Calculated properties

Within GGA-PBEsol, the (100) surface of RuAl2 in I4/mmm (9.5 Å film) is found to have a computed band gap of 0.00 eV. When bulk RuAl2 (Fddd) is measured, the band gap is 0.3 eV (polycrystal, 95% dense, Arrhenius fit of resistivity above 500 K). Within GGA-PBEsol, the zinc-blende tantalum(IV) carbide(110) surface (13.6 Å thick film) is found to have a computed band gap of 0.00 eV. YScTa2O8 in P2 was studied in HSEsol, where its computed band gap equals 5.82 eV. the Cs2 Rb1(010) surface in Fmmm, no. 69 (7.5 Å thick film) was studied in GGA-PBE, where its computed band gap equals 0.00 eV. The (0001) surface of α-Ga2O3 in R-3c (4.5 Å film) was studied in HSE06@PBE, where its computed band gap equals 4.11 eV. Measurements on bulk Ga2O3 (α, corundum, R-3c) find a band gap of 5.1 eV. A nanosheet of In1 Sb1 Se3 in R3m, no. 160 (number of layers: 1) was studied in HSE06@PBE, where its computed band gap equals 1.16 eV. In the lab, bulk In1 Sb1 Se3 (α, orthorhombic) shows a band gap of 1.1 eV. Ge3Si in P63mc was studied in LDA, where its computed band gap equals 0.17 eV. Within PBE0@PBE, Br7 Cl2 Cs3 Mg3 in C2/m, no. 12 is found to have a computed band gap of 5.88 eV. As3 Ga2 In1 in Imm2, no. 44 was studied in HSEsol, where its computed band gap equals 0.77 eV. Within BLYP, anosovite-type tritantalum pentanitride is found to have a computed band gap of 1.26 eV. Within PBE+D3(BJ), a nanosheet of zirconium triselenide in P21/m, no. 11 (number of layers: 1) is found to have a computed band gap of 0.26 eV. Experiment gives bulk ZrSe3 (ZrSe3 type, P21/m) an optical gap of 1.2 eV (optical absorption). In1 Tl1 in R-3m, no. 166 was studied in GGA-PBE, where its computed band gap equals 0.00 eV. Measurements on In1 Tl1 (phase not stated) find a band gap of 0 eV (a metal, no gap).